Simulation summary

1. In₂AlN₃ [P-3m1], under uniaxial strain of +1.2% in the [11-20] direction: GGA-PBEsol theoretical band gap 0.85 eV
2. Zr2SiGeO8 [Imm2]: LAK energy of formation -2.93 eV per atom
3. BaSrHfTiO₆ [F-43m]: GGA-PBE volume 13.6 Å³ per atom
4. Ti₂S₂SeTe [P3m1]: DFT-LDA density of states within about 0.2 eV of the Fermi level 0.390 states/eV per atom
5. Zr₄AgCu [C2/m], under uniaxial strain of +0.75% in the [010] direction: PET-OMAD-S (machine-learned potential) volume 19.7 Å³ per atom
6. CsCl-type CsBr [Pm-3m]: GW (G0W0 from PBE) theoretical smallest direct gap 6.938 eV [expt.: band gap = 7.3 eV]
7. Pb4S2SeTe [Cmmm], +2% uniaxial strain along [010]: GGA-PBE (remark: doubtful: the gap is so narrow that the bands may be crossed or inverted) theoretical band gap 0.13 eV
8. post-perovskite gallia: GGA-PBEsol lowest optical phonon at the zone centre (negative if imaginary) -52.30 cm⁻¹, mean electronic relative permittivity 5.108, long-wavelength refractive index (mean over directions) 2.260 [expt.: Ga2O3 (C2/m): electronic permittivity = 3.72 (square of refractive index), refractive index = 1.92 (at 589 nm)]
9. RhCuAl₂ [P2/m]: GGA-PBE (remark: without LO-TO splitting) top optical phonon 356 cm⁻¹
10. TiReSe₄ [P-6m2]: GGA-PBEsol density of states within about 0.2 eV of the Fermi level 0.748 states/eV per atom, largest spin moment on one atom 0.000 μB
11. InSe [Pnnm]: GGA-PBEsol volume 25.5 Å³ per atom
12. Sn7Ge2Si7 [P3m1], at 4 GPa: PET-MAD-S 1.6 (machine-learned potential) volume 25.0 Å³ per atom
13. BaCaHf₂O₆ [P4/mmm], fixed BaCaTi₂O₆ cell: GGA-PBEsol mean electron mass 0.42 electron masses
14. GaAl₃As₄ [Amm2], under uniaxial strain of +3% in the [100] direction, other dimensions fixed: DFT-LDA theoretical smallest direct gap 0.675 eV [expt.: unstrained Ga0.25Al0.75As (alloy, F-43m): smallest direct gap = 2.42 eV (300 K, Schottky barrier photoresponse)]
15. Ga₂B₃N₃P₂ [Cm], at p = 10 GPa: GGA-PBEsol hole mass (harmonic mean over directions) 0.372 m_e
16. AgCu5I6 [Pm]: PBE+D3+SOC theoretical band gap 1.14 eV